Simulation summary

When HfSiC2 (R3m) is calculated with PET-OMat-S (machine-learned potential), the G_VRH is 54.11 GPa, the Young's modulus E in the Hill approximation is 145.8 GPa, the elastic stiffness constant C11 is 272.7 GPa, the elastic stiffness constant C12 is 87.65 GPa, the elastic stiffness constant C13 is 94.73 GPa and the elastic stiffness constant C33 is 343.0 GPa.
When TiSnSr2O6 (P4/mmm) (initial space group P4/mmm) is calculated with r²SCAN, the cell volume per atom is 12.7 Å^3/atom.
We ran GGA-PBEsol on InScGaAlO6 (R3) (+1.5% uniaxial strain along [0001]) and found that its cell volume per atom is 10.7 Å^3/atom.
We ran PBE+D3(BJ) on As2Te3 (C2/m) (+1.6% uniaxial strain along [100], other dimensions held) (remark: without LO-TO splitting) and found that its highest Γ-point phonon frequency is 192 cm⁻¹. When unstrained As2Te3 (alpha, monoclinic, C2/m) is measured, the highest zone-centre phonon is 200 cm⁻¹ (powder, 300 K, Raman spectroscopy).
We ran GGA-PBEsol on AlTlF4 (I4/mcm) and found that its ΔHf is -3.04 eV atom⁻¹.
When ordered MnGa0.5Al0.5Ge (P4mm) (under biaxial strain of -0.8% in the (110) plane) is calculated with DFT-LDA, the total density of states (TDOS) at EF is 0.850 states/eV per atom, the spin polarization P close to the Fermi level is -73.69 % and the maximum atom-resolved spin moment is 1.574 Bohr magnetons.
When SnHf2Sr3O9 (P-3m1) (under biaxial strain of +0.8% in the (0001) plane) is calculated with GGA-PBEsol, the computed Eg is 4.14 eV.
We ran r²SCAN on MgGeN2 (P3m1) and found that its cell volume per atom is 12.0 Å^3/atom.
We ran MACE-MPA-0 (machine-learned potential) on Y2HfSiO7 (Cm) (+1% uniaxial strain along [001]) and found that its strain energy is 0.370 meV per atom and its uniaxial tensile stress (negative in compression) is 0.807 GPa.
When KLaWO4 (I4mm) is calculated with GGA-PBE, the ρ is 7.059 g/cm3, the average nearest-neighbour interatomic distance is 2.124 angstrom, the length of lattice vector a is 3.957 angstrom, the unit-cell parameter c is 12.80 angstrom and the average W-site bond length (6 nearest neighbors) is 2.019 angstrom.
We ran GGA-PBEsol on SrLi4Se2I2 (P4/mmm) (+1% axial strain in the [110] direction) and found that its cell volume per atom is 27.5 Å^3/atom.
We ran GGA-PBEsol on WZrCuO6 (P42nm) ((110) biaxial strain, ε∥ = +2%, ε⊥ = 0) and found that its maximum atom-resolved spin moment is 0.625 Bohr magnetons and its mean in-plane normal stress in the tension-positive convention is 7.907 GPa.